Computed values

Within GFN1-xTB (tight binding), In3Al2P2As3 in R3m is found to have a V/N of 24.7 Å^3/atom.

CrSe4Te2W2 in P3m1, trigonal ([0001] axis strained uniaxially by -2.4%) was studied in LDA+U (remark: not the ground state; doubtful), where its E_strained − E_unstrained equals 1.907 meV atom⁻¹ and its applied uniaxial stress (σ > 0 for tension) equals -1.236 GPa.

AgInS4Sn in I-4, tetragonal was studied in r2SCAN, where its enthalpy of formation equals -0.53 eV atom⁻¹.

Within OFR2, Fe7Ga in I4/mmm, tetragonal ((110) biaxial strain, ε_∥ = +3%, ε_⊥ = 0) is found to have a net spin moment of 2.16 μB per atom.

In2Se4Sr in I422, tetragonal was studied in r2SCAN (remark: without LO-TO splitting), where its highest-frequency Γ mode without LO–TO splitting equals 244 1/cm.

Within PBEsol, Ga3IrLa in I4mm, tetragonal (using the LaNiGa3 cell parameters) is found to have a N(E) within ~0.2 eV of E_F of 0.545 states/eV per atom.

AuCaZn3 in I4mm, tetragonal was studied in r2SCAN+SOC, where its V/N equals 19.2 Å^3/atom.

Within SevenNet-0 (machine-learned potential), Na2O6SSi in R3, rhombohedral is found to have a V/N of 10.0 Å^3/atom.

Within r2SCAN, Be2Br5ClCs2 in Cm, monoclinic is found to have an enthalpy of formation of -1.74 eV atom⁻¹.

Within PBEsol, Ga7P2As2Sb3 in I-4m2 (remark: without LO-TO splitting) is found to have a highest-frequency Γ mode without LO–TO splitting of 334 1/cm.

When Nb2O5 (phase not stated) is measured, the density is 4.5 g/cm³. Nb2O5 in P21/m, monoclinic was studied in r2SCAN+D3(BJ), where its crystallographic density D_x equals 5.057 g/cm^3, its mean nearest-neighbour distance equals 1.838 Å, its a-axis length equals 6.659 Å, its b-axis length equals 3.794 Å, its c equals 6.910 Å and its lattice angle β of the conventional cell equals 90.12 °.

Within r2SCAN, Al3Ga2N5 in I4/mmm, tetragonal (+1.2% shear, axes [110] and [001]) (remark: without LO-TO splitting) is found to have a highest-frequency Γ mode without LO–TO splitting of 801 1/cm.

Within r2SCAN+rVV10, Mo2SSeTe2 in R3m, rhombohedral ((0001) plane strained biaxially by -1.2%) (remark: without LO-TO splitting) is found to have a highest-frequency Γ mode without LO–TO splitting of 418 1/cm.

Within LDA, GaLaNPt in P4/nmm, tetragonal is found to have a calculated VBM–CBM gap of 0.00 eV.

Within PBEsol, CuNi4Sc in F-43m, cubic (at a pressure of 4 GPa) is found to have a lowest optical phonon frequency at Γ (imaginary shown as negative) of 116.9 1/cm.

TiIn in Pmma was studied in r2SCAN, where its N(E) within ~0.4 eV of E_F equals 0.985 states/eV per atom, its intraband plasma frequency ω_p (isotropic average) equals 3.538 eV and its direction-averaged resistivity scaling figure of merit (ρ_0λ) equals 13.13 10⁻¹⁶ Ω m².

Within LDA, Ag2HgSnS4 in I-42m (remark: doubtful: it includes the strain energy of another functional's geometry) is found to have an enthalpy of formation of -0.28 eV atom⁻¹.

Within PBEsol, CuIn4Pt in I422, tetragonal is found to have an enthalpy of formation of -0.23 eV atom⁻¹.

Au5Se in P-62m was studied in HSE06, where its calculated VBM–CBM gap equals 0.00 eV.

C2SiTi in R3m, rhombohedral was studied in rev-vdW-DF2, where its calculated VBM–CBM gap equals 1.03 eV.

Within HSE06, At5Cs2Li3 in C2/m, monoclinic ((100) plane strained biaxially by +3.6%) is found to have a distance from At to its farthest first-shell neighbor of 2.912 Å and an out-of-plane strain normal to (100) of -3.094 %.

Within PBEsol, AgAu2In in C2/m, monoclinic is found to have a lowest optical phonon frequency at Γ (imaginary shown as negative) of 62.63 1/cm, an electron-phonon coupling strength λ of 0.418 and a mean free path l_e of conduction electrons at room temperature of 12.33 nm.

When Nb3Rh (Pm-3n) is measured, the volume is 16.73 Å³/atom (diffraction). Within PET-MAD-S 1.6 (machine-learned potential), Cr3Si-type Nb3Rh is found to have a V/N of 17.0 Å^3/atom.

Within r2SCAN+SOC, V3Zr in Fm-3m, cubic is found to have a V/N of 15.4 Å^3/atom.